Computed values

Crystal  Symmetry  Case  measured  Theory  Average volume per atom [A^3/atom]
MgLi<sub>2</sub>GeS<sub>4</sub>  I-42m, tetragonal  -  -  r2SCAN  20.7
CaCo<sub>2</sub>Sn<sub>2</sub>  I4/mmm, tetragonal  -  -  PBEsol  19.3
Ru<sub>3</sub>Si  Fm-3m, cubic  -  -  TM  13.4
tetragonal Zn2Rh4HfMg  P4/mmm  -  -  PET-MAD-S 1.6 (machine-learned potential)  14.5
C<sub>3</sub>H<sub>12</sub>GaN  R3m, rhombohedral  at 2 GPa  C3H12GaN (R3m) at ambient pressure: volume = 9.78 Å³/atom (150 K, diffraction)  r2SCAN+D4  8.1
GeS<sub>2</sub>  I-42d, tetragonal  biaxial ε<sub>∥</sub> = -1%, (100) plane  unstrained GeS2 (I-42d): volume = 22.88 Å³/atom (diffraction)  PBEsol+D3(BJ)  21.2
MnN<sub>2</sub>O<sub>2</sub>  P-3m1, trigonal  -  -  r2SCAN+rVV10  12.0
tetragonal Ag2BeSiTe4  I-42m  -  -  mBEEF  27.9
C<sub>5</sub>H<sub>6</sub>O<sub>2</sub>  P2<sub>1</sub>/c, monoclinic  at 1.5 GPa  C5H6O2 (P21/c) at ambient pressure: volume = 9.14 Å³/atom (163 K, diffraction)  BEEF-vdW  8.8
BaPbHgO2Cl2  Cm  -  -  PBEsol  22.8
cubic perovskite SrTiO<sub>3</sub>  -  biaxial ε<sub>∥</sub> = -2.4%, (111) plane  unstrained SrTiO3 (Pm-3m): volume = 11.91 Å³/atom (diffraction)  rigid-ion Morse (force field)  11.6
HfSe<sub>2</sub>  R-3m, rhombohedral  -  -  LDA  24.2
Pd<sub>5</sub>InSb  P4/mmm, tetragonal  -  -  BEEF-vdW  18.2
TaTiMoPd  P4mm  -  -  PBEsol  15.8
Na2O  R-3m  -  Na2O (Fm-3m): volume = 14.25 Å³/atom (diffraction)  HSE06  17.2
Cu<sub>2</sub>ZnSiS<sub>4</sub>  Pc, monoclinic  ε_[100] = -0.5%, uniaxial  unstrained Cu2ZnSiS4 (Pmn21): volume = 18.26 Å³/atom (296 K, diffraction)  PBEsol  17.5